{"formula": "pyrochlore-type scandium disilicate", "xc": "r2SCAN meta-GGA", "self-trapping energy of the hole polaron [eV]": 0.55, "hole polaron level above the VBM [eV]": 1.61}
{"formula": "KHF2 (potassium hydrogen difluoride)", "sg": "Pnnm, no. 58", "xc": "r2SCAN+rVV10", "volume [Å³/atom]": 15.7, "expt.": "KHF2 (I4/mcm): volume = 13.68 Å³/atom (diffraction)"}
{"formula": "Ba in 6 nm of Al6Ga16In14N36", "xc": "VASP (HSE06 on PBE+U geometries)", "defect level above the VBM [eV]": 1.136, "electron capture barrier height [eV]": 0.130, "common logarithm of the Shockley–Read–Hall recombination lifetime [s]": -8.33, "log₁₀ η_int at 10 A/cm² [%]": -0.265}
{"formula": "AlPO4 (framework type CAN) at T = 360 K and p = 3 bar", "case": "N2 containing 10% CF4, depressurized to 0.02 bar", "xc": "Our DFT code (PBE-D4)", "working capacity (WC) [mmol/g]": 0.472}
{"formula": "−1%-strained surface terminated by H2N–Si–CH2–Si(O)(O)–NH2 dimers", "xc": "VASP (PBE, half hole)", "core-level shift (CLS) of N 1s [eV]": 0.08, "right-atom Si 2p core level shift [eV]": 3.09}
{"formula": "LiRhSe2", "sg": "P-3m1", "xc": "r2SCAN meta-GGA", "crystallographic density D_x [g/cm³]": 6.18, "decomposition energy (negative if stable) [meV/atom]": -12, "cohesive energy [eV/atom]": 3.88}
{"formula": "LiMgHf2Sn2", "sg": "P-4m2", "xc": "DFT (PBE)", "total magnetic moment per atom [μB per atom]": 0.00}
{"formula": "GaTi2N", "sg": "P63/mmc, no. 194", "xc": "r2SCAN meta-GGA", "enthalpy of formation [eV/atom]": -1.33}
{"formula": "10^18 cm⁻³ Si in AlGaN with 85% Al, grown at 1050 °C and Δμ(N) = −1 eV", "xc": "Our DFT code (r2SCAN, Freysoldt)", "common logarithm of the number of conduction electrons per cubic centimetre": 17.23, "log10 of the fixed negative charge density in cm⁻³": 17.38, "supersaturation of the n-type dopant [eV]": 0.208}
{"formula": "Ru4Ta5Y", "sg": "P4/mmm, no. 123", "case": "(001) facet", "xc": "r2SCAN meta-GGA", "specific surface energy [J/m^2]": 1.42}
{"formula": "BaBr2O3", "sg": "Pnma, no. 62", "xc": "r2SCAN meta-GGA", "crystallographic density D_x [g/cm³]": 4.64, "decomposition energy (negative if stable) [meV/atom]": 71, "cohesive energy [eV/atom]": 3.42}
{"formula": "RbIO3 (rubidium iodate)", "sg": "I-43m, no. 217", "xc": "HSE06 hybrid DFT", "calculated band gap [eV]": 4.01, "expt.": "RbIO3 (R3m): band gap = 4.0 eV (powder)"}